Computed values

Cs3ScF6 (space group I4/m); r²SCAN; mean electronic dielectric constant ε_∞: 2.237; n_avg (long-wavelength limit, mean over directions): 1.496; extraordinary minus ordinary refractive index: 0.010
InAuNiSn (space group P3m1); GGA-PBEsol; intrinsic resistivity at 300 K: 8.2 μΩ·cm
rock-salt LiCl (space group Fm-3m); PET-OMAD-S (machine-learned potential); volume: 16.2 Å³/atom; vs measured: volume 17.00 Å³/atom (diffraction)
Y3Sc2Al2N7 (space group I4/mmm); r²SCAN; effective mass of electrons: 0.24 m0
W2IrNi (space group Pmm2); SOGGA11; volume: 14.5 Å³/atom
Al3B2As5 (space group R3m); r2SCAN+rVV10; theoretical band gap: 0.73 eV
PtPdAgMg (space group Pmmm); HSE; lowest ω_opt(Γ) (< 0 if imaginary): 100.9 cm^-1
rhombohedral KNbO3, +2.4% biaxial strain in the (11-20) plane; AM05; volume: 13.3 Å³/atom; vs measured: unstrained KNbO3 (P4mm): volume 12.98 Å³/atom (diffraction)
Ti2Mn2AlGa3 (space group I4mm); r²SCAN; magnetization M: 0.81 μ_B/atom
Sr5MgS6 (space group C2/m); SevenNet-0 (machine-learned potential); volume: 26.3 Å³/atom
In2Ga2Sb3As (space group P3m1), -3% biaxial strain in the (0001) plane; GGA-PBEsol; volume: 28.7 Å³/atom
Ag2ZnSiO4 (space group Pc), +1% uniaxial strain along [001], other dimensions held; HSE; theoretical smallest direct gap: 2.302 eV; energy difference ΔE with respect to the unstrained lattice: 0.603 meV/atom; uniaxial stress σ (positive in tension): 1.458 GPa
Fr3CsBr4F4 (space group Amm2); r²SCAN; lowest ω_opt(Γ) (< 0 if imaginary): 26.79 cm^-1
AlYO3 (space group P21/m); GGA-PBEsol; E_f: -2.88 eV per atom; vs measured: AlYO3 (perovskite, Pnma): formation enthalpy -1813.4 kJ/mol (298 K)
ScTiAu4Al2 (space group P4/mmm); MACE-MPA-0 (machine-learned potential); Hill-averaged shear modulus G_H: 28.31 GPa; Young's modulus (Voigt–Reuss–Hill average): 78.92 GPa; elastic constant C11: 179.3 GPa; elastic constant C12: 80.32 GPa; elastic constant C13: 113.9 GPa; elastic constant C33: 139.8 GPa
GaAl4P2As3 (space group I-4m2); PET-OMat-S (machine-learned potential); volume: 22.4 Å³/atom
W2AlC (space group P63/mmc), -1.5% biaxial strain in the (10-10) plane; HSE12s; DOS near E_F (about ±0.2 eV): 0.432 states/eV per atom; energy difference ΔE with respect to the unstrained lattice: 8.202 meV/atom; average in-plane stress (σ_xx + σ_yy)/2 (tensile > 0): -7.115 GPa
B1 PbS, -1.5% uniaxial strain along [110]; r2SCAN+rVV10; volume: 26.1 Å³/atom; vs measured: unstrained PbS (Fm-3m): volume 25.91 Å³/atom (150 K, diffraction)
Hf4InPC2 (space group P-6m2); HSE; lowest ω_opt(Γ) (< 0 if imaginary): 67.50 cm^-1
Ge3SeTe2 (space group Immm); BLYP (remark: doubtful: the gap is so narrow that the bands may be inverted); effective mass of electrons: 0.09 m0
Pb3MgGeTe5 (space group R3m); GGA-PBEsol (remark: without LO-TO splitting); maximum zone-center phonon frequency (no LO-TO splitting): 206 cm^-1
Sr2FeO2F2 (space group I4/mmm); GGA-PBEsol; DOS near E_F (about ±0.2 eV): 0.328 states/eV per atom; spin polarization near the Fermi level: -72.94 %; Hill-averaged shear modulus G_H: 52.20 GPa; Young's modulus (Voigt–Reuss–Hill average): 132.6 GPa; elastic constant C11: 172.8 GPa; elastic constant C12: 76.13 GPa
CsLiMnTe2 (space group I-4m2), -0.8% biaxial strain in the (001) plane; SevenNet-0 (machine-learned potential) (remark: not the ground state); lowest ω_opt(Γ) (< 0 if imaginary): 32.60 cm^-1
Ta4Au (space group I4/m), -1% biaxial strain in the (110) plane; HISS; theoretical band gap: 0.00 eV